LaLuZn4 [F-43m] by r²SCAN -> ΔE$_{f}$ -0.3 eV/atom
BaAl$_{2}$Se$_{2}$S$_{2}$ [Fddd] by HSE -> calculated band gap E$_{g}$ 4.2 eV
EuNi2P2 [I4/mmm] by r²SCAN -> maximum on-site magnetic moment 6.63 μB, volume magnetization μ$_{0M}$ 0.00 T, absolute DOS spin polarization at E$_{F}$ 0.0 %, ferromagnetic stabilization energy relative to the lowest competing magnetic order -18 meV per magnetic atom
alpha-LiNbWO$_{6}$ by HSE -> net magnetization 0.0 μ_B/atom
CsBaBiWO$_{6}$ [F$\bar{4}$3m] by HSE -> calculated band gap E$_{g}$ 3.3 eV
Cu6NbVSe8 [P-42m] by r²SCAN -> volumetric mass density 5.41 g/cm3, energy relative to competing phases 0 meV atom⁻¹, cohesive energy of the solid 4.01 eV/atom
K$_{5}$Mn$_{6}$Sb$_{4}$As$_{2}$ [I4/mmm] by GGA-PBE -> atomic volume 27 Å3/atom
KAg$_{2}$VS$_{4}$ [Pma2] by r²SCAN+rVV10 -> volumetric mass density 3.37 g/cm3, cohesive energy of the solid 3.81 eV/atom
Rh$_{2}$Ge$_{3}$Te$_{3}$ [R$\bar{3}$] by r²SCAN -> volumetric mass density 7.37 g/cm3, energy relative to competing phases -18 meV atom⁻¹, cohesive energy of the solid 4.09 eV/atom
LuCuTe2 [R3m] by r²SCAN+rVV10 -> volumetric mass density 7.40 g/cm3, energy relative to competing phases 28 meV atom⁻¹, cohesive energy of the solid 4.37 eV/atom
CsTlO$_{2}$ [R$\bar{3}$m] by r²SCAN -> volumetric mass density 8.37 g/cm3, cohesive energy of the solid 3.16 eV/atom
Ba$_{3}$SiO$_{3}$ [Cmce] by r²SCAN -> atomic volume 22 Å3/atom
RbFeO$_{2}$ [Fd$\bar{3}$m] by r²SCAN -> net magnetization 0.0 μ_B/atom
ReF$_{4}$ [P$\bar{1}$] by r²SCAN (remark: the magnetic order is undecided) -> maximum on-site magnetic moment 0.85 μB, volume magnetization μ$_{0M}$ 0.00 T, ferromagnetic stabilization energy relative to the lowest competing magnetic order -0.5 meV per magnetic atom
Cu$_{4}$FeS$_{5}$ [I$\bar{4}$] by GGA-PBE -> maximum on-site magnetic moment 2.32 μB, volume magnetization μ$_{0M}$ 0.13 T, absolute DOS spin polarization at E$_{F}$ 74 %, ferromagnetic stabilization energy relative to the lowest competing magnetic order 39 meV per magnetic atom
Y$_{2}$FeC$_{4}$ [Ibam] by GGA-PBE -> atomic volume 13 Å3/atom
Ta2Os3Ir3 [P63/mmc] by GGA-PBE -> net magnetization 0.0 μ_B/atom
tavorite-type LiFe(PO$_{4}$)F, start: r²SCAN by G₀W₀@r²SCAN -> r2SCAN+G0W0 band gap 4.14 eV, minimum spin-conserving direct band gap (r2SCAN+G0W0) 4.15 eV, CBM spin splitting (G0W0, r²SCAN starting point) 0.00 eV, exchange splitting of the valence band maximum from G₀W₀ on top of r²SCAN 0.00 eV
C14 YMg2 [P63/mmc] by r²SCAN -> ΔE$_{f}$ -0.1 eV/atom [measured: formation enthalpy -42.61 kJ/mol (calorimetry)]
K$_{2}$Cu$_{8}$S$_{7}$ [P3m1] by r²SCAN -> atomic volume 18 Å3/atom
MoF$_{3}$ [Fd$\bar{3}$m] by r²SCAN+U -> net magnetization 0.0 μ_B/atom
La$_{2}$SiO$_{4}$(CN$_{2}$) [P2$_{1}$/c] by r²SCAN -> net magnetization 0.0 μ_B/atom
YPt$_{2}$Ge$_{2}$ [Fmmm], treated as non-magnetic by r²SCAN -> volumetric mass density 11.10 g/cm3, cohesive energy of the solid 5.54 eV/atom, Fermi-level density of states 0.323 per eV per atom
YScSeS [R3m] by GGA-PBE -> G-modulus 41 GPa, Young's modulus 106 GPa
TaVF$_{7}$ [Cmcm] by r²SCAN+U -> atomic volume 14 Å3/atom
LiU$_{3}$O$_{8}$ [Amm2] by r²SCAN -> G-modulus 58 GPa, Young's modulus 156 GPa
KAlP$_{2}$S$_{6}$ [Fdd2] by r²SCAN -> volumetric mass density 2.04 g/cm3, energy relative to competing phases -10 meV atom⁻¹, cohesive energy of the solid 3.69 eV/atom
EuHF$_{3}$ [P2$_{1}$/m] by r²SCAN -> calculated band gap E$_{g}$ 1.0 eV
NaLuHf2O6 [R3] by HSE -> calculated minimum direct band gap 6.38 eV
RuMoF6 [R-3] by r²SCAN+rVV10 -> volumetric mass density 5.12 g/cm3, energy relative to competing phases 128 meV atom⁻¹, cohesive energy of the solid 4.49 eV/atom
LaRh$_{3}$ZnSi [P$\bar{6}$m2] by r²SCAN -> energy relative to competing phases 10 meV atom⁻¹, Fermi-level density of states 0.53 per eV per atom
MnNi$_{4}$Ge [F$\bar{4}$3m] by r²SCAN+rVV10 -> atomic volume 12 Å3/atom